Calculated properties

Within r²SCAN+U, LiCo₄GaO₈ (R3̄m, No. 166) is found to have a ΔEf of -1.54 eV atom⁻¹.
Within r²SCAN+rVV10, ordered KIn₀.₅Al₀.₅Sn₂ (Cc, No. 9) is found to have a shear elastic modulus of 28 GPa and a Young's modulus of 67 GPa.
tantalum oxytribromide (P2₁/m, No. 11) was studied in DFT-r2SCAN, where its ΔEf equals -1.63 eV atom⁻¹.
Y4Cr2NbSbO14 (C2/m) was studied in r²SCAN+U, where its ρ_calc equals 5.63 g cm⁻³ and its formation energy ΔEcp relative to the most competing phases equals 126 meV atom⁻¹.
Nb₂MoSb₂AsTe₄ (I4̄2m, No. 121) was studied in r²SCAN+rVV10, where its calculated minimum direct band gap equals 0.76 eV.
Within DFT-r2SCAN, the (010) ordered Ga₀.₇₅Al₀.₂₅N surface (Pmn2₁, No. 31) is found to have a γ_surf of 1.89 J/m^2.
AgAl₂Si₂As₅ (C2, No. 5) was studied in DFT-r2SCAN, where its bulk modulus equals 76 GPa.
Within HSE06, with r²SCAN's spin-orbit correction, hafnium tungstate (C2/c, No. 15) (wavelength: 193, thickness: 1200, diameter: 40, bias: 3, gap: HSE06, bands: semilocal) is found to have a calculated photodiode band gap of 4.69 eV.
Within DFT-HSE06, InPaO₃ (R3m, No. 160) (NM calculation) is found to have a calculated electronic band gap of 3.21 eV.
Zr4CoCu3Si4As4 (P-42m) was studied in DFT-r2SCAN, where its mean atomic volume equals 16.1 Å3/atom.
Within r²SCAN+rVV10, PdTe₄ (Pmna, No. 53) is found to have a calculated electronic band gap of 0.00 eV.
Ge2S3 (P63/mmc) was studied in vdW-DF-cx, where its mean atomic volume equals 19.2 Å3/atom.
Within DFT-PBEsol, YGe₃ (Cmcm, No. 63) is found to have a ρ_calc of 6.36 g cm⁻³, a formation energy ΔEcp relative to the most competing phases of -2 meV atom⁻¹ and a total density of states (TDOS) at EF of 0.30 per eV per atom.
Within DFT-PBEsol, SrPtAg₄ (P6̄m2, No. 187) is found to have a ΔEf of -0.26 eV atom⁻¹.
AgAs₂ (P2₁/c, No. 14) (temperature: 600, bands: hse06, carriers: electrons, doping: 19) was studied in perturbation theory (r²SCAN), where its ε_inf specified in the AMSET settings equals 16.2.
Within DFT-r2SCAN, LiAlSiS₄ (I4̄, No. 82) is found to have a shear elastic modulus of 22 GPa and a Young's modulus of 56 GPa.
Within DFT-r2SCAN, CoRuSi₃ (P4̄c2, No. 116) is found to have a largest atomic magnetic moment of 0.85 Bohr magnetons, a spontaneous magnetization of 0.14 T, an unsigned degree of spin polarisation at EF of 25 % and a lowest energy among non-FM spin configurations, referenced to FM of 5 meV per magnetic atom.
LiNd₂HO₃ (Immm, No. 71) was studied in DFT-r2SCAN, where its BTE-calculated LTC along the a axis at 300 K using r2SCAN equals 5.83 W/mK, its b-axis lattice thermal conductivity at 300 K from the Boltzmann transport equation with r2SCAN equals 5.39 W/mK, its c-axis lattice thermal conductivity at 300 K from the Boltzmann transport equation with r2SCAN equals 5.13 W/mK, its mean free path above which phonons carry half of the heat at 300 K (Boltzmann transport, r²SCAN) equals 43.2 nm, its isotropic average of the lattice thermal conductivity tensor at 300 K without isotopic disorder (phonon Boltzmann equation, r2SCAN meta-GGA) equals 5.57 W/mK and its four-phonon (4ph) share of scattering among the phonons responsible for heat transport at 300 K from the Peierls–Boltzmann equation in r2SCAN equals 20.0 %.
HgAs₂ (P6₃/mmc, No. 194) was studied in optB86b-vdW (remark: with spin-orbit coupling), where its formation energy ΔEcp relative to the most competing phases equals 55 meV atom⁻¹.
LaPr4Ga (P-3m1) was studied in DFT-PBEsol, where its bulk modulus equals 35 GPa.
Ir₃Si₄ (Pnma, No. 62) was studied in r²SCAN, from the Fermi surface, where its average Drude plasma frequency equals 3.38 eV.
Within DFT-r2SCAN, ReMnB₂ (Amm2, No. 38) is found to have a calculated electronic band gap of 0.00 eV.
Bi₂O₂(TeO₃) (Cmce, No. 64) was studied in DFT-HSE06, where its calculated minimum direct band gap equals 2.96 eV and its calculated Eg (with SOC) equals 2.90 eV. As measured, Bi2O2(TeO3) (Aem2) has a band gap of 3.21 eV.
columbite magnesium niobate was studied in a fit to the RPA's screening (on r²SCAN's bands), where its screening parameter μ equals 1.42 Å⁻¹.